First-principles data

Task: estimate the r2SCANh result for magnesium aluminate spinel (space group Fd-3m) (-1.5% biaxial strain in the (110) plane, other dimensions held).
Answer: computed smallest direct gap 7.354 eV

Q: What does HSE06+D3 give for NS3F (space group Pc)?
A: The electron effective mass is 1.31 m₀.

Q: What does SevenNet-l3i5 (machine-learned potential) give for CdAlSbTe (space group R3m)?
A: The elastic stiffness c44 is 10.88 GPa, the Hill-averaged Poisson ratio is 0.338, the longitudinal sound velocity vl (polycrystalline) is 3.340 km s⁻¹, the transverse wave speed cT in a polycrystalline solid is 1.654 km s⁻¹ and the θD from elastic constants is 172.4 K.

Q: What does r²SCAN give for Hf2SiGeO8 (space group Cmmm)?
A: The transverse wave speed cT in a polycrystalline solid is 4.190 km s⁻¹ and the θD from elastic constants is 634.8 K.

Q: What does r²SCAN give for Fe3CoMn2 (space group C2/m) (+1.6% biaxial strain in the (001) plane)?
A: The D(E) averaged from about 0.2 eV below to about 0.2 eV above EF is 1.010 states/eV per atom, the spin polarization near the Fermi level is -16.47 % and the largest on-site spin moment is 3.014 μB.

Q: What does PBEsol+D3(BJ) give for Li2Ga2S3Te (space group C2)?
A: The formation energy from the elements is -0.96 eV per atom.

Task: estimate the SevenNet-0+D3(BJ) (machine-learned potential) result for ZrGeO4 (zirconium germanate) (space group C2/m).
Answer: volume per atom 13.3 Å³ per atom
Measurements on ZrGeO4 (I41/a) find a volume of 10.41 Å³/atom (diffraction).

Q: What does PBEsol give for Fe2Pd2Ni5 (space group C2/m)?
A: The D(E) averaged from about 0.2 eV below to about 0.2 eV above EF is 0.821 states/eV per atom, the spin polarization near the Fermi level is -60.79 % and the largest on-site spin moment is 2.887 μB.

Q: What does PBEsol give for PbHgS2 (space group P3m1)?
A: The formation energy from the elements is -0.32 eV per atom.

Task: estimate the r²SCAN result for D019 WCo3 (space group P63/mmc) (spins ferromagnetic).
Answer: D(E) averaged from about 0.2 eV below to about 0.2 eV above EF 0.622 states/eV per atom, spin polarization near the Fermi level 13.30 % and largest on-site spin moment 0.572 μB

Task: estimate the SCAN result for CuBC4N4 (copper(I) tetracyanoborate) (space group P-43m) (remark: doubtful: it includes the strain energy of another functional's geometry).
Answer: formation energy from the elements 0.20 eV per atom

Q: What does PBEsol give for Ni2ZrTi (space group C2/m) (at 7.5 GPa)?
A: The computed energy gap is 0.00 eV.

Task: estimate the rev-vdW-DF2 result for Nb3S2Te4 (space group P3m1) (at 4.5 GPa).
Answer: D(E) averaged from about 0.2 eV below to about 0.2 eV above EF 1.052 states/eV per atom

Task: estimate the PET-OMat-S (machine-learned potential) result for PdCu3Au (space group Cm) (at 4 GPa).
Answer: volume per atom 13.5 Å³ per atom

Q: What does mBEEF give for La2FeIr4Ge3 (space group P-4m2) (remark: not the ground state)?
A: The D(E) averaged from about 0.2 eV below to about 0.2 eV above EF is 0.591 states/eV per atom, the spin polarization near the Fermi level is -24.36 % and the largest on-site spin moment is 2.832 μB.

Q: What does GAM give for MgLa2ZrO6 (space group R-3)?
A: The frequency of the lowest Γ-point optical mode (negative values denote imaginary frequencies) is -37.53 1/cm.

Task: estimate the r2SCAN+D3(BJ) result for C14H30Cl2N4O8 (space group P1) (at 2 GPa).
Answer: volume per atom 7.5 Å³ per atom
As measured, C14H30Cl2N4O8 (P1) at ambient pressure has a volume of 8.63 Å³/atom (293 K, diffraction).

Task: estimate the HSE06 result for rutile tin dioxide (space group P4_2/mnm).
Answer: volume per atom 12.1 Å³ per atom
Experimentally, SnO2 (P42/mnm) has a volume of 11.91 Å³/atom (diffraction).

Task: estimate the MACE-MPA-0 (machine-learned potential) result for silicon-V (started as Cmcm).
Answer: volume per atom 15.0 Å³ per atom
In experiments on Si (Fd-3m), the volume is 20.02 Å³/atom (diffraction).

Task: estimate the EAM (force field) result for CoNi2Pd2 (space group I4/mmm).
Answer: frequency of the lowest Γ-point optical mode (negative values denote imaginary frequencies) 94.82 1/cm

Task: estimate the MS-PBEl result for Mg2Pd6B (space group Fm-3m) (-1.5% uniaxial strain along [110]).
Answer: D(E) averaged from about 0.2 eV below to about 0.2 eV above EF 0.420 states/eV per atom, energy relative to the unstrained structure 1.810 meV/atom and uniaxial stress (+ tensile, − compressive) -2.652 GPa

Q: What does r2SCAN+D3(BJ) give for Sn2VReS8 (space group Imm2)?
A: The formation energy from the elements is -0.50 eV per atom.

Q: What does v2-sregTM give for MgAuF5 (space group P-1)?
A: The computed smallest direct gap is 2.539 eV.

Q: What does PBEsol give for In3S4 (space group C2/m) (remark: without LO-TO splitting)?
A: The highest optical phonon frequency at Γ is 282 1/cm.

Task: estimate the r2SCAN+SOC result for Ba2ZnAl (space group Imm2).
Answer: Fermi-surface average of vF 3.863 10⁵ m/s

Task: estimate the PBEsol result for ZnSnGePAs (space group P1) (+2% biaxial strain in the (001) plane).
Answer: volume per atom 22.1 Å³ per atom

Q: What does r²SCAN give for Ti2Pt2InSb (space group I-42d) (-1.2% biaxial strain in the (001) plane)?
A: The electron effective mass is 0.69 m₀.

Q: What does HSE06 give for In5GaAlP7 (space group R3m)?
A: The computed energy gap is 1.47 eV.

Task: estimate the PBEsol result for HfNi4Cd (space group F-43m).
Answer: Hill-averaged Poisson ratio 0.303, longitudinal sound velocity vl (polycrystalline) 5.209 km s⁻¹, transverse wave speed cT in a polycrystalline solid 2.768 km s⁻¹ and θD from elastic constants 391.8 K

Q: What does SevenNet-l3i5 (machine-learned potential) give for PdPt4 (space group C2/m) (-1% uniaxial strain along [010])?
A: The volume per atom is 15.6 Å³ per atom.

Q: What does PET-OMat-S+D3(BJ) (machine-learned potential) give for ZnGa2SSe3 (space group P1) (remark: without LO-TO splitting)?
A: The highest optical phonon frequency at Γ is 325 1/cm.

Task: estimate the PBEsol result for Mg2VTaN4 (space group P2/m).
Answer: calculated density 7.150 g/cc, mean NN distance 2.113 Å, length of lattice vector a 5.155 Å, unit-cell parameter b 2.994 Å, lattice parameter c 5.352 Å and interaxial angle β in the conventional cell 108.9 deg